DFT-r2SCAN run on Ti3MoAl2 (P-3m1, trigonal), uniaxially strained by +1.5% along [0001] finished: lattice parameter a = 4.466 Å, unit-cell edge length c = 5.594 Å, crystal density = 5.045 g/cm³, average nearest-neighbor distance ⟨d_NN⟩ = 2.714 Å, shortest bond length from Ti to its first coordination sphere = 2.682 Å, largest Ti–ligand distance in the first coordination shell = 3.233 Å
DFT-r2SCAN run on Mg2SiGeO6 (P1, triclinic), uniaxially strained by -0.75% along [001] finished: lattice parameter a = 2.886 Å, b = 5.795 Å, unit-cell edge length c = 6.684 Å, crystal density = 3.808 g/cm³, average nearest-neighbor distance ⟨d_NN⟩ = 1.769 Å, shortest bond length from Mg to its first coordination sphere = 1.823 Å
DFT-r2SCAN run on La4CuO7 (C2/m, monoclinic), uniaxially strained by -0.8% along [100] finished: lattice parameter a = 13.24 Å, b = 4.064 Å, unit-cell edge length c = 9.189 Å, crystal density = 6.695 g/cm³, average nearest-neighbor distance ⟨d_NN⟩ = 2.200 Å, shortest bond length from O to its first coordination sphere = 1.903 Å
DFT-r2SCAN run on Hf2SSeTe2 (Pmm2), at 2 GPa finished: lattice parameter a = 3.775 Å, b = 12.11 Å, unit-cell edge length c = 7.285 Å, crystal density = 7.212 g/cm³, average nearest-neighbor distance ⟨d_NN⟩ = 2.610 Å, shortest bond length from Se to its first coordination sphere = 2.511 Å
DFT-r2SCAN run on Sc6AlN7 (I4/mmm, tetragonal) finished: lattice parameter a = 3.162 Å, unit-cell edge length c = 31.04 Å, crystal density = 4.224 g/cm³, average nearest-neighbor distance ⟨d_NN⟩ = 2.167 Å
DFT-HSE06 run on Zn8S5Se2Te (P3m1, trigonal) finished: lattice parameter a = 3.949 Å, unit-cell edge length c = 25.86 Å, crystal density = 4.608 g/cm³, average nearest-neighbor distance ⟨d_NN⟩ = 2.386 Å
DFT-r2SCAN run on Sc3Cu4 (I4/mmm), -0.8% biaxial strain in the (001) plane finished: lattice parameter a = 3.266 Å, unit-cell edge length c = 21.20 Å, crystal density = 5.712 g/cm³, average nearest-neighbor distance ⟨d_NN⟩ = 2.662 Å, shortest bond length from Sc to its first coordination sphere = 2.703 Å, largest Sc–ligand distance in the first coordination shell = 2.749 Å
DFT-r2SCAN run on La2PdCuO6 (R-3) finished: lattice parameter a = 5.651 Å, unit-cell edge length c = 13.23 Å, crystal density = 7.405 g/cm³, average nearest-neighbor distance ⟨d_NN⟩ = 2.083 Å, shortest bond length from Cu to its first coordination sphere = 1.999 Å, largest Cu–ligand distance in the first coordination shell = 1.999 Å
DFT-r2SCAN run on AuCu3 (I4/mmm, tetragonal), uniaxially strained by +3% along [001] finished: lattice parameter a = 3.698 Å, unit-cell edge length c = 7.693 Å, crystal density = 12.24 g/cm³, average nearest-neighbor distance ⟨d_NN⟩ = 2.615 Å, shortest bond length from Cu to its first coordination sphere = 2.615 Å, largest Cu–ligand distance in the first coordination shell = 2.668 Å
DFT-r2SCAN run on Pb4SSe2Te (F222), -1.5% biaxial strain in the (110) plane finished: lattice parameter a = 8.693 Å, b = 8.924 Å, unit-cell edge length c = 12.25 Å, crystal density = 8.010 g/cm³, average nearest-neighbor distance ⟨d_NN⟩ = 3.006 Å, shortest bond length from S to its first coordination sphere = 2.974 Å
r2SCAN+D3(BJ) run on monoclinic TaTe2 (C2/m, monoclinic), +1.5% (100) biaxial strain finished: lattice parameter a = 14.69 Å, b = 3.717 Å, unit-cell edge length c = 9.585 Å, crystal density = 8.961 g/cm³, average nearest-neighbor distance ⟨d_NN⟩ = 2.739 Å, shortest bond length from Ta to its first coordination sphere = 2.665 Å; vs observed: TaTe2 (C2/m): a = 14.76, b = 3.63, c = 9.32 Å (X-ray diffraction at room temperature, on the paper's own axes); unstrained TaTe2 (C2/m): density = 9.4 g/cm³
DFT-r2SCAN run on Pb2Zn3Te5 (R3m), at 3 GPa finished: lattice parameter a = 4.268 Å, unit-cell edge length c = 61.62 Å, crystal density = 6.399 g/cm³, average nearest-neighbor distance ⟨d_NN⟩ = 2.686 Å, mean distance between the Te site and its first-shell neighbors = 2.609 Å
DFT-r2SCAN run on Zr2Co2Sn (P4/mbm) finished: lattice parameter a = 7.156 Å, unit-cell edge length c = 3.274 Å, crystal density = 8.301 g/cm³, average nearest-neighbor distance ⟨d_NN⟩ = 2.654 Å, shortest bond length from Zr to its first coordination sphere = 2.638 Å, largest Zr–ligand distance in the first coordination shell = 2.689 Å
DFT-PBEsol run on USb2 (P4/nmm) finished: lattice parameter a = 4.250 Å, unit-cell edge length c = 8.506 Å, crystal density = 10.41 g/cm³, average nearest-neighbor distance ⟨d_NN⟩ = 3.048 Å, shortest bond length from Sb to its first coordination sphere = 3.005 Å, largest Sb–ligand distance in the first coordination shell = 3.203 Å; vs observed: a = 4.272, c = 8.741 Å (X-ray powder diffraction), density = 10.04 g/cm³ (tetragonal)
DFT-r2SCAN run on In4AlN4Sb (R3m), +2% biaxial strain in the (0001) plane finished: lattice parameter a = 3.448 Å, unit-cell edge length c = 52.53 Å, crystal density = 6.118 g/cm³, average nearest-neighbor distance ⟨d_NN⟩ = 2.161 Å, shortest bond length from Al to its first coordination sphere = 1.862 Å, largest Al–ligand distance in the first coordination shell = 2.054 Å
DFT-r2SCAN run on Nb4Al3 (I4/mmm, tetragonal), +3% (001) biaxial strain finished: lattice parameter a = 3.534 Å, unit-cell edge length c = 20.24 Å, crystal density = 5.948 g/cm³, average nearest-neighbor distance ⟨d_NN⟩ = 2.820 Å, shortest bond length from Nb to its first coordination sphere = 2.808 Å, largest Nb–ligand distance in the first coordination shell = 3.534 Å
r2SCAN+D3(BJ) run on C6H2Cl2O4 (P2_1/c, monoclinic), pressurized to 1.5 GPa finished: lattice parameter a = 7.419 Å, b = 5.434 Å, unit-cell edge length c = 9.413 Å, crystal density = 2.200 g/cm³, average nearest-neighbor distance ⟨d_NN⟩ = 1.259 Å, shortest bond length from H to its first coordination sphere = 0.994 Å; vs observed: C6H2Cl2O4 (P21/c): a = 7.534 Å (single crystal, 100 K, single-crystal X-ray diffraction, on the paper's own axes)
DFT-r2SCAN run on TiNi5Cu2 (I4/mmm), +0.8% biaxial strain in the (001) plane finished: lattice parameter a = 3.625 Å, unit-cell edge length c = 13.63 Å, crystal density = 8.685 g/cm³, average nearest-neighbor distance ⟨d_NN⟩ = 2.479 Å, shortest bond length from Ti to its first coordination sphere = 2.499 Å, largest Ti–ligand distance in the first coordination shell = 2.563 Å
DFT-HSE06 run on Mg2Cd2SSe3 (P3m1, trigonal) finished: lattice parameter a = 4.241 Å, unit-cell edge length c = 13.72 Å, crystal density = 4.213 g/cm³, average nearest-neighbor distance ⟨d_NN⟩ = 2.557 Å
DFT-r2SCAN run on CdPb4S4Se (R3m, rhombohedral), uniaxially strained by +0.75% along [11-20] finished: lattice parameter a = 4.181 Å, unit-cell edge length c = 51.10 Å, crystal density = 7.359 g/cm³, average nearest-neighbor distance ⟨d_NN⟩ = 2.915 Å, shortest bond length from Pb to its first coordination sphere = 2.955 Å, largest Pb–ligand distance in the first coordination shell = 3.067 Å
DFT-r2SCAN run on RbSbV2O6 (I-42m, tetragonal), pressurized to 6 GPa finished: lattice parameter a = 5.358 Å, unit-cell edge length c = 7.712 Å, crystal density = 6.078 g/cm³, average nearest-neighbor distance ⟨d_NN⟩ = 2.040 Å, shortest bond length from Rb to its first coordination sphere = 2.613 Å, largest Rb–ligand distance in the first coordination shell = 2.844 Å
DFT-HSE06 run on Ga2AlN3 (C222_1, orthorhombic) finished: lattice parameter a = 4.451 Å, b = 13.37 Å, unit-cell edge length c = 4.457 Å, crystal density = 5.223 g/cm³, average nearest-neighbor distance ⟨d_NN⟩ = 1.909 Å
DFT-r2SCAN run on FePt3Zn2 (P4/mmm, tetragonal) finished: lattice parameter a = 3.158 Å, unit-cell edge length c = 8.541 Å, crystal density = 15.05 g/cm³, average nearest-neighbor distance ⟨d_NN⟩ = 2.643 Å
DFT-r2SCAN run on Ti6MnCo (Fmmm) finished: lattice parameter a = 5.963 Å, b = 5.964 Å, unit-cell edge length c = 13.52 Å, crystal density = 5.540 g/cm³, average nearest-neighbor distance ⟨d_NN⟩ = 2.630 Å